We ran HSE06 on CuScSeS in C2/m and found that its calculated minimum direct energy gap is 1.77 eV.

When Be4Te3Se in I-42m, #121 is calculated with HSE06, the calculated minimum direct energy gap is 2.76 eV.

We ran HSE06 on 1T-ZrS2 in P-3m1 and found that its calculated minimum direct energy gap is 2.59 eV.

When HgAg2SiTe4 in I-42m, #121 is calculated with HSE06, the calculated minimum direct energy gap is 0.64 eV.

When Ga2TeSe2 in I41md is calculated with HSE06, the calculated minimum direct energy gap is 2.66 eV and the calculated E_g (with SOC) is 2.32 eV.

When MnLiO4 in P21/c, #14 is calculated with HSE06, the calculated minimum direct energy gap is 2.75 eV.

When MgMoN2 in P63/mmc is calculated with HSE06, the calculated minimum direct energy gap is 2.44 eV, the crystallographic density D_x is 6.48 g/cc and the E_compound − E_competing phases is -234 meV atom⁻¹.

When BeBaSiO4 in Cm, #8 is calculated with HSE06, the calculated minimum direct energy gap is 6.38 eV.

We ran r2SCAN+U on Ga8MgCa4O17 in C2, #5 (no spin) and found that its calculated minimum direct energy gap is 3.14 eV.

When scheelite-type ZrGeO4 is calculated with HSE06, the calculated minimum direct energy gap is 5.93 eV and the calculated E_g (with SOC) is 5.77 eV.

We ran HSE06 on In2Cu2Se3S in C2, #5 and found that its calculated minimum direct energy gap is 0.88 eV and its calculated E_g (with SOC) is 0.82 eV. As measured, CuInS0.5Se1.5 (alloy, I-42d) has a band gap of 1.0 eV (film, spray pyrolysis). As measured, CuInSe1.5S0.5 (alloy, I-42d) has a band gap of 1.1 eV (film, 295 K, optical transmission).

We ran HSE06 on Cu2Ga2Se3S in C2 and found that its calculated minimum direct energy gap is 1.54 eV. As measured, CuGaS0.5Se1.5 (alloy, I-42d) has a band gap of 1.87 eV (experimental value quoted from Samanta).

We ran r2SCAN on NbLiO2 in P63/mmc, #194 and found that its calculated minimum direct energy gap is 1.84 eV.

When NbNaO3 in R3c, #161 is calculated with HSE06, the calculated minimum direct energy gap is 4.30 eV. When NbNaO3 (Pbcm) is measured, the smallest direct gap is 4.45 eV (295 K, spectroscopic ellipsometry).

We ran HSE06 on α-SnS and found that its calculated minimum direct energy gap is 1.36 eV. Experimentally, it has a smallest direct gap of 1.39 eV (alpha-SnS, orthorhombic Pnma, single crystal, 27 K, spectroscopic ellipsometry).

We ran HSE06 on ULa6O12 in R-3, #148 and found that its calculated minimum direct energy gap is 3.98 eV, its crystallographic density D_x is 6.68 g/cc and its E_compound − E_competing phases is -68 meV atom⁻¹.

We ran HSE06 on Ca7Ba6H26 in C2/m, #12 and found that its calculated minimum direct energy gap is 3.37 eV.

When Sb2TeSe2 in R3m is calculated with HSE06, the calculated minimum direct energy gap is 0.64 eV and the calculated E_g (with SOC) is 0.33 eV.

We ran HSE06 on As2S5 in Fdd2, #43 and found that its calculated minimum direct energy gap is 2.77 eV.

When AuSr2Sb in Fm-3m, #225 is calculated with HSE06, the calculated minimum direct energy gap is 0.97 eV.

We ran r2SCANh on LaAsTe in Pnma, #62 and found that its calculated minimum direct energy gap is 0.58 eV, its crystallographic density D_x is 6.56 g/cc and its E_compound − E_competing phases is -43 meV atom⁻¹.

We ran HSE06 on Cs3SbH2 in Pnma, #62 and found that its calculated minimum direct energy gap is 2.14 eV.

When NaSbTeO6 in P-31c, #163 is calculated with HSE06, the calculated minimum direct energy gap is 4.63 eV.

We ran HSE06 on KCu2TaSe4 in Ama2 and found that its calculated minimum direct energy gap is 2.51 eV.